First-principles data

According to GGA-PBEsol, ordered Cd<sub>0.8</sub>Zn<sub>0.2</sub>Te (space group I-4m2, no. 119) has a theoretical smallest direct gap of 0.705 eV. In experiments on Cd0.8Zn0.2Te (alloy, F-43m), the band gap is 1.57 eV (300 K, optical transmission cut-on).
At the r²SCAN level, BeCdSeTe (space group Pmm2, no. 25) (+1% isotropic strain within the (100) plane) shows a theoretical smallest direct gap of 1.308 eV.
At the HSE06 level, Al2Se5 (space group I4/m) (-1% biaxial strain in the (001) plane) shows a theoretical smallest direct gap of 2.572 eV.
At the HSE06 level, ordered AlP<sub>0.5</sub>Sb<sub>0.5</sub> (space group Pmc2<sub>1</sub>, no. 26) (-0.5% isotropic strain within the (001) plane) shows a theoretical smallest direct gap of 1.462 eV.
At the SOGGA11 level, Sc<sub>2</sub>ZnO<sub>4</sub> (space group R3m, no. 160) (P = 8 GPa) shows a theoretical smallest direct gap of 3.328 eV.
At the HSE06 level, Ge<sub>3</sub>P<sub>4</sub> (space group P-43m, no. 215) shows a theoretical smallest direct gap of 0.852 eV.
According to optB88-vdW, 4H-SnSe<sub>2</sub> (space group P6<sub>3</sub>mc, no. 186) has a theoretical smallest direct gap of 0.482 eV. In the lab, SnSe2 (P-3m1) shows a smallest direct gap of 1.62 eV (optical measurement).
According to BEEF-vdW, 1:2 ordered perovskite Ba<sub>3</sub>CaTa<sub>2</sub>O<sub>9</sub> has a theoretical smallest direct gap of 3.513 eV.
According to LAK, Cs<sub>4</sub>AuHCl<sub>2</sub> (space group P2/m, no. 10) ([010] axis strained uniaxially by +1.5%) has a theoretical smallest direct gap of 2.721 eV.
According to HSEsol, PbCd<sub>2</sub>SeTe<sub>2</sub> (space group Cm, no. 8) ([010] axis strained uniaxially by -0.75%) has a theoretical smallest direct gap of 2.092 eV.
According to DD-PBE0, Ba<sub>2</sub>ZrGeO<sub>6</sub> (space group Fm-3m, no. 225) has a theoretical smallest direct gap of 6.217 eV.
At the vdW-DF level, ordered MgSe<sub>0.5</sub>Te<sub>0.5</sub> (space group I-42d, no. 122) (P = 6 GPa) shows a theoretical smallest direct gap of 2.999 eV.
According to HSE06, Cd<sub>5</sub>ZnSe<sub>2</sub>Te<sub>4</sub> (space group P3m1, no. 156) has a theoretical smallest direct gap of 1.149 eV and a hole eff. mass (directional harmonic avg.) of 0.277 m0.
According to HSE06, rutile SnO<sub>2</sub> (-2.4% isotropic strain within the (100) plane) has a theoretical smallest direct gap of 3.250 eV, a strain energy E<sub>s</sub> of 13.30 meV atom⁻¹ and an average in-plane stress (tensile positive) of -7.384 GPa. As measured, SnO2 (P42/mnm) has a band gap of 3.6 eV (n-type).
According to GGA-PBEsol, MgHfN<sub>2</sub> (space group I-42d, no. 122) has a theoretical smallest direct gap of 2.531 eV.
At the MGGAC level, HfNBr (space group P4/nmm) shows a theoretical smallest direct gap of 3.082 eV.
At the GGA-PBEsol level, fergusonite LaNbO4 (space group C2/c) (-2% biaxial strain in the (010) plane) shows a theoretical smallest direct gap of 3.798 eV. In experiments on unstrained LaNbO4 (monoclinic fergusonite, C2/c), the band gap is 4.35 eV (powder, UV-vis diffuse reflectance).
At the SCAN0 level, GaAl<sub>5</sub>P<sub>3</sub>As<sub>3</sub> (space group Pmm2, no. 25) (same cell size and shape as GaAl<sub>5</sub>P<sub>3</sub>Sb<sub>3</sub>) shows a theoretical smallest direct gap of 2.839 eV.
According to r2SCAN+D3(BJ)-ATM, trigonal WSnBaO₆ (space group P312) has a theoretical smallest direct gap of 2.980 eV.
At the r2SCANh level, Cu<sub>2</sub>CdSiSe<sub>2</sub>Te<sub>2</sub> (space group Fmm2, no. 42) shows a theoretical smallest direct gap of 1.129 eV.
At the DD-r2SCANH+SOC level, HgGa4P4Se (space group R3m) (+0.75% biaxial strain in the (0001) plane) shows a theoretical smallest direct gap of 1.609 eV.
At the HSE06+D3(BJ) level, HfZrPtSe<sub>6</sub> (space group P3m1, no. 156) (+1.12% shear deformation between [11-20] and [1-100]) (remark: doubtful: the gap is so narrow that the bands may be crossed or inverted) shows a theoretical smallest direct gap of 1.082 eV.
At the r2SCAN+D3(BJ) level, Au2CdSnS3Se (space group Cm) (on the lattice of Ag2CdSnS3Se) shows a theoretical smallest direct gap of 0.813 eV.
At the HSE06 level, Ge2Sn4Se5Te (space group P3m1) (-0.5% biaxial strain in the (11-20) plane) shows a theoretical smallest direct gap of 0.483 eV.
According to r²SCAN, delafossite AgAlO2 (space group R-3m) (at 3 GPa) has a theoretical smallest direct gap of 3.339 eV.
According to HSE06, KSeO4 (space group P-1) has a theoretical smallest direct gap of 5.733 eV.
According to r²SCAN, Pb<sub>4</sub>CaTe<sub>5</sub> (space group I4/mmm, no. 139) has a theoretical smallest direct gap of 1.353 eV.
According to HSE06, GaS (space group Pnnm, no. 58) ([100] axis strained uniaxially by +1%) has a theoretical smallest direct gap of 2.900 eV. In the lab, unstrained GaS (hexagonal layered, P63/mmc) shows a smallest direct gap of 3.1 eV.
At the M06-SX level, Sr<sub>3</sub>Sc<sub>2</sub>O<sub>6</sub> (space group I4/mmm, no. 139) (+2.4% isotropic strain within the (001) plane) shows a theoretical smallest direct gap of 4.149 eV.
According to HISS, Sc<sub>4</sub>Y<sub>3</sub>N<sub>7</sub> (space group Immm, no. 71) has a theoretical smallest direct gap of 1.788 eV.
At the HSE06@PBE level, CaMg<sub>2</sub>Sb<sub>2</sub> (space group P-3m1, no. 164) (P = 6 GPa) shows a theoretical smallest direct gap of 2.050 eV.
At the HISS level, RbKNaP (space group P6<sub>3</sub>mc, no. 186) shows a theoretical smallest direct gap of 1.180 eV.